First-principles data

Crystal & Symmetry & Case & Theory & Result & experiment \\
\hline
corundum V2O3 & R-3c & +1.5% shear strain between [0001] and [1-100] & LDA & highest spin magnetic moment among all atomic sites 0.979 μB & unstrained V2O3 (R-3c): ordered moment = 1.2 μB (for V) \\
M'-GdTaO$_4$ & - & (001) biaxial strain, ε = +1% & PBEsol & highest spin magnetic moment among all atomic sites 6.785 μB; E$_{strain}$ 1.762 meV atom⁻¹; average in-plane normal stress (+ tensile, − compressive) 2.553 GPa & - \\
Li2MnF6 & P-3m1 & - & HSE03 & highest spin magnetic moment among all atomic sites 2.900 μB & - \\
Li4Co3OF8 & Cm & -1% biaxial strain in the (100) plane & PBEsol & highest spin magnetic moment among all atomic sites 2.536 μB; E$_{strain}$ 1.016 meV atom⁻¹; average in-plane normal stress (+ tensile, − compressive) -1.753 GPa & - \\
Sr$_2$CuWO$_6$ & I4/m & - & LAK & highest spin magnetic moment among all atomic sites 0.717 μB & ordered moment = 0.57 μB (for Cu, at 3 K, by neutron diffraction, on a powder) \\
ordered Cs$_{0.5}$K$_{3.5}$FeO$_3$ & C2/m & - & r2SCAN & highest spin magnetic moment among all atomic sites 3.530 μB & - \\
AgCrS$_2$ & R3m & uniaxial strain ε = -1.5% along [1-100] & PBEsol & highest spin magnetic moment among all atomic sites 2.821 μB; E$_{strain}$ 1.200 meV atom⁻¹; applied uniaxial stress (σ > 0 for tension) -1.389 GPa & unstrained AgCrS2 (R3m): ordered moment = 2.66 μB (for Cr, 1.5 K, neutron powder diffraction) \\
CuFeV$_4$O$_{12}$ & P-1 & uniaxial strain ε = +1% along [100] & LDA & highest spin magnetic moment among all atomic sites 3.393 μB; E$_{strain}$ 0.109 meV atom⁻¹; applied uniaxial stress (σ > 0 for tension) 0.346 GPa & - \\
Sr$_3$Cr$_2$MoO$_9$ & P6$_3$/mmc & - & r2SCAN & highest spin magnetic moment among all atomic sites 2.690 μB & - \\
Cs$_2$LiFeF$_6$ & P-3m1 & constrained to the Rb$_2$LiFeF$_6$ lattice & AM05 & highest spin magnetic moment among all atomic sites 4.103 μB & - \\
Ba$_3$VRh$_2$O$_9$ & P6$_3$/mmc & - & PBE+U & highest spin magnetic moment among all atomic sites 0.270 μB & - \\
Ba$_2$CrAsO$_6$ & Fm-3m & - & PBE+U & highest spin magnetic moment among all atomic sites 2.890 μB & - \\